Calculated properties

Crystal & Symmetry & Case & experimental value & Theory & Remark & Result \\
\hline
hexagonal zinc monosulfide & - & (0001) plane strained biaxially by -1.6% & unstrained ZnS (P63mc): volume = 19.81 Å³/atom (diffraction) & Stillinger-Weber (force field) & - & average volume per atom 19.5 Å³/atom \\
Cu3Au-type MnPt3 & - & - & - & DFT (PBE) & - & bulk elastic modulus 216 GPa \\
Mg4V6WO16 & I-43m, cubic & - & - & r2SCAN meta-GGA & - & maximum local spin moment 1.870 μB \\
YSc2AlN4 & R-3m & - & - & r2SCAN meta-GGA & - & electron effective mass 0.29 mₑ \\
MoReS2Se2 & P-6m2, hexagonal & uniaxial strain ∥ [11-20]: -1.5% & - & PBE+D3(BJ) & - & unit-cell parameter c 12.59 Å; mass per unit volume 7.848 g cm⁻³; average nearest-neighbor distance 2.463 Å; minimum distance from Mo to its nearest neighbors 2.395 Å; longest Mo bond length in the first coordination shell 2.405 Å; average transverse strain 0.306 % \\
ordered In0.2Ga0.4Al0.4P & R3m, rhombohedral & - & - & DFT (PBE) & - & computed smallest valence-to-conduction band gap at the same k-point 1.213 eV \\
2H delafossite copper(I) gallium oxide & - & - & CuGaO2 (Pna21): band gap = 1.47 eV (powder, diffuse reflectance absorption edge) & HSEsol & - & computed smallest valence-to-conduction band gap at the same k-point 3.770 eV \\
MgSnO2 & Imma, orthorhombic & uniaxial strain ∥ [010]: -3.6% & - & PET-OMAD-S+D3(BJ) (machine-learned potential) & - & average volume per atom 15.0 Å³/atom \\
Hf3Ti2N5 & R-3m & - & - & DFT (PBE) & - & average volume per atom 10.9 Å³/atom \\
Ca6Y2Co4O15 & C2, monoclinic & - & - & PBE+U & - & magnetic moment 0.00 μ_B/atom \\
IrCoNi6Si8 & Pm, monoclinic & - & - & LAK & doubtful: it includes the strain energy of another functional's geometry & E_f -0.35 eV atom⁻¹ \\
Bi3SbO7 & P-1, triclinic & - & band gap = 2.71 eV (powder, UV-vis diffuse reflectance) & HSE06@PBE & - & computed smallest valence-to-conduction band gap at the same k-point 3.494 eV \\
Y4PSe3 & Pm-3m & on the lattice of Y4PS3 & - & WC & doubtful & density of states within about 0.2 eV of the Fermi energy 0.361 states/eV per atom \\
ordered In1.5Ga0.5O3 & R3, rhombohedral & -2.4% biaxial strain in (0001), no Poisson relaxation & - & DFT (PBEsol) & - & computed smallest valence-to-conduction band gap at the same k-point 1.781 eV \\
ScInBi2O6 & R3, rhombohedral & - & - & DFT (PBE) & - & electron effective mass 0.78 mₑ \\
Cu2Se & Pn-3m & - & Cu2Se (F-43m): volume = 16.60 Å³/atom (diffraction) & SevenNet-0+D3(BJ) (machine-learned potential) & - & average volume per atom 23.3 Å³/atom \\
Rb4Ca3CdCl12 & Im-3m, cubic & ε = +1.5% along [001], all other strain components zero & - & HSE06@PBE & - & computed smallest valence-to-conduction band gap at the same k-point 6.124 eV \\
ordered Cd0.5Hg0.5Se0.25Te0.75 & R3m, rhombohedral & (0001) plane strained biaxially by -0.75% & - & DFT (PBE) & - & E(ε) − E(0) 0.788 meV atom⁻¹; mean biaxial stress (tension positive) -0.477 GPa \\
ordered W0.5Mo0.5SeTe & P3m1, trigonal & uniaxial strain ∥ [11-20]: -0.75% & - & rev-vdW-DF2 & doubtful & electron effective mass 0.54 mₑ \\
Ba2ZrHfO6 & Fm-3m & - & - & DFT (PBE) & - & E_f -3.36 eV atom⁻¹ \\
Mg2AsBr & R3m & - & - & vdW-DF-cx & - & average volume per atom 29.4 Å³/atom \\
VMoCo2Si2 & P-4m2, tetragonal & at p = 4.5 GPa & - & DFT (PBE) & doubtful & density of states within about 0.2 eV of the Fermi energy 0.934 states/eV per atom \\
ordered AlP0.2As0.8 & R3m, rhombohedral & - & - & GFN1-xTB (tight binding) & - & GH 29.50 GPa; E_Hill 77.31 GPa; second-order elastic constant C11 115.0 GPa; second-order elastic constant C12 48.62 GPa; second-order elastic constant C13 40.47 GPa; second-order elastic constant C33 122.7 GPa \\
B3 aluminum monophosphide & - & uniaxial strain ∥ [001]: +0.75% & unstrained AlP (sphalerite, F-43m): band gap = 2.5 eV (298 K) & GW (G0W0@PBE) & - & computed band-gap energy 2.25 eV \\